DFT results

When CrB-type YCo (Cmcm) is calculated with r²SCAN, the atomic volume is 20.9 Å^3/atom.

We ran HSE on tetragonal Ca₄ZnO₅ (I4, tetragonal) and found that its atomic volume is 13.1 Å^3/atom.

We ran HSE06+D3 on orthorhombic NbI₂Br₂ (Immm, orthorhombic) and found that its atomic volume is 30.8 Å^3/atom.

We ran r²SCAN on rhombohedral Lu₂(CN₂)₃ (R3̄c, rhombohedral) and found that its atomic volume is 15.2 Å^3/atom. Experimentally, it has a volume of 15.13 Å³/atom (293 K, diffraction).

We ran vdW-DF-cx on tetragonal Bi₂OTe₂ (P4/nmm, tetragonal) and found that its atomic volume is 27.8 Å^3/atom.

When orthorhombic SrMg₂O₃ (Immm, orthorhombic) is calculated with r2SCAN0, the atomic volume is 12.0 Å^3/atom.

We ran HSE06+D3 on tetragonal AgZn₂GaTe₄ (I4̄2m, tetragonal) and found that its atomic volume is 28.4 Å^3/atom.

When hexagonal BiTeCl (P6₃mc, hexagonal) is calculated with r2SCAN+rVV10, the atomic volume is 33.0 Å^3/atom.

We ran r2SCAN+rVV10 on orthorhombic CsTeF₅ (Pnma, orthorhombic) and found that its atomic volume is 18.9 Å^3/atom.

When spinel CdAl₂Se₄ is calculated with r²SCAN, the atomic volume is 22.8 Å^3/atom. In experiments on CdAl2Se4 (I-4), the volume is 25.20 Å³/atom (diffraction).

We ran r2SCAN0 on orthorhombic MgGaF₅ (C222₁, orthorhombic) and found that its atomic volume is 10.8 Å^3/atom.

We ran HSE on monoclinic Cu₃AsSe₃S (Cm, monoclinic) and found that its atomic volume is 20.8 Å^3/atom.

We ran r²SCAN on orthorhombic Tm₂FeCo₂ (Immm, orthorhombic) and found that its atomic volume is 17.1 Å^3/atom.

We ran r²SCAN on tetragonal Si₃C (P4̄m2, tetragonal) and found that its atomic volume is 14.7 Å^3/atom.

When orthorhombic AgSe₂ (Pnnm, orthorhombic) is calculated with r²SCAN, the atomic volume is 23.5 Å^3/atom.

We ran r2SCAN+rVV10 on tetragonal Tm₂Hg (I4/mmm, tetragonal) and found that its atomic volume is 25.9 Å^3/atom.

When Y3Co13B2 (P6/mmm) is calculated with r²SCAN, the atomic volume is 12.8 Å^3/atom.

We ran r²SCAN on cubic Ca₃Co₄Si₄ (I4̄3m, cubic) and found that its atomic volume is 16.2 Å^3/atom.

When γ-TiCu (P4/nmm) is calculated with r²SCAN, the atomic volume is 14.1 Å^3/atom. Experiment gives it a volume of 14.22 Å³/atom (diffraction).

We ran HSE on rhombohedral CdGaAsS (R3m, rhombohedral) and found that its atomic volume is 24.1 Å^3/atom.

When tetragonal PtAu₃Ga₂ (P4/mmm, tetragonal) is calculated with r²SCAN, the atomic volume is 16.3 Å^3/atom.

When trigonal Cd₃Te₂S (P3m1, trigonal) is calculated with HSE06+D3, the atomic volume is 30.3 Å^3/atom.

When LaY2Co (Pnma) is calculated with r²SCAN, the atomic volume is 27.4 Å^3/atom.

When rhombohedral NaBe₄P₃ (R3̄m, rhombohedral) is calculated with HSE, the atomic volume is 14.3 Å^3/atom.